Computed values

## SrCaZrVO6 (Pmmm)
DFT (PBEsol) results
net moment: 0.10 μB per atom

## LiMn5F12 (Cmmm)
DFT (r2SCAN) results
net moment: 1.33 μB per atom

## Ta7Co6B8 (P6/m)
DFT (PBE) results
net moment: 0.08 μB per atom

## YNiBi (F-43m), at the lattice parameters of YPtBi
DFT (r2SCAN) results
net moment: 0.00 μB per atom

## cubic perovskite KMnF3 (Pm-3m), -2% biaxial strain in the (001) plane
DFT (PBEsol) results
net moment: 0.00 μB per atom

## rock-salt GdN, at 4 GPa
DFT (PBE) results
net moment: 3.50 μB per atom
experiment: GdN (Fm-3m) at ambient pressure: saturation moment per atom 3.5 μB

## LaFeO3 (R-3c)
WC results
net moment: 0.56 μB per atom
experiment: LaFeO3 (orthorhombic perovskite, Pnma): saturation moment per atom 0.0088 μB (single crystal, in a saturating field, weak ferromagnetic moment of canted antiferromagnet)

## Fe2CoPd5 (P4/mmm)
DFT (PBEsol) results
net moment: 1.22 μB per atom

## CuFeV4O12 (P-1)
DFT (r2SCAN) results
net moment: 0.28 μB per atom

## Hf2MoNbO8 (Amm2)
DFT (PBE) results
remark: doubtful: the run may have ended in a false, metastable or unconverged electronic or spin state
net moment: 0.00 μB per atom

## Li2TaOsO6 (R3), -1.2% (0001) biaxial strain
DFT (PBE) results
net moment: 0.27 μB per atom

## Ba3Fe2Mn3O12 (P-62m)
DFT (r2SCAN) results
net moment: 0.92 μB per atom

## tapiolite FeTa2O6, FM
hybrid DFT (HSE06) results
net moment: 0.44 μB per atom

## VSnSe4 (P2/m)
PBE+D3(BJ) results
net moment: 0.13 μB per atom

## RuCo3 (R-3m)
DFT (PBEsol) results
remark: doubtful
net moment: 1.04 μB per atom

## LiAg3Ir2O6 (C2/m), uniaxial strain ε = -1% along [010]
DFT (PBEsol) results
net moment: 0.16 μB per atom

## hexagonal Gd2O3 (P-3m1), +1% biaxial strain parallel to (0001), zero out-of-plane strain
LDA (VWN) results
net moment: 2.80 μB per atom

## NbV (Pm-3m)
rSCAN results
remark: doubtful
net moment: 0.57 μB per atom

## AgCoSiO4 (C222_1)
DFT (r2SCAN) results
net moment: 0.00 μB per atom

## Li3Ni4NbO8 (C2/m), FM
TPSS results
net moment: 0.50 μB per atom

## bcc Ni
DFT (PBE) results
net moment: 0.55 μB per atom
experiment: Ni (bcc, Im-3m): saturation moment per atom 0.52 μB (film under 3.5 nm thick on GaAs(001))

## Cr23C6-type Mo2Co21B6
DFT (PBE) results
net moment: 0.64 μB per atom

## MnFe3 (P4/mmm)
DFT (PBE) results
net moment: 1.84 μB per atom

## MnNi6Al (P4/mmm)
DFT (PBE) results
net moment: 0.65 μB per atom
experiment: MnNi6Al (alloy, Pm-3m): saturation moment per atom 0.4662 μB (vibrating sample magnetometer down to 4.2 K)

## TiVO4 (P2_1/c), +1% (001) biaxial strain
DFT (r2SCAN) results
net moment: 0.17 μB per atom

## AgCrO2 (C2/m), +1.5% (010) biaxial strain
DFT-LDA results
net moment: 0.00 μB per atom

## L12 Ni3Fe (Pm-3m), at 7.5 GPa
WC results
net moment: 1.18 μB per atom
experiment: Ni3Fe (Cu3Au type, Pm-3m) at ambient pressure: saturation moment per atom 1.2 μB (ordered, approximate)

## CrBr2 (C2/m)
r2SCAN+rVV10 results
remark: not the ground state
net moment: 1.33 μB per atom

## fct FePt, +0.8% (001) biaxial strain
DFT-LDA results
net moment: 1.61 μB per atom
experiment: unstrained FePt (P4/mmm): net moment 1.7 μB/atom

## Fe2Co3Ni3 (Pmmm)
rev-vdW-DF2 results
net moment: 1.48 μB per atom

## VZrS2Se2 (P-3m1), +3% (0001) biaxial strain
DFT-LDA results
net moment: 0.19 μB per atom

## Ge2V2Te5 (P-3m1), P-3m1 order with 43% unlike pairs
rVV10 results
net moment: 0.48 μB per atom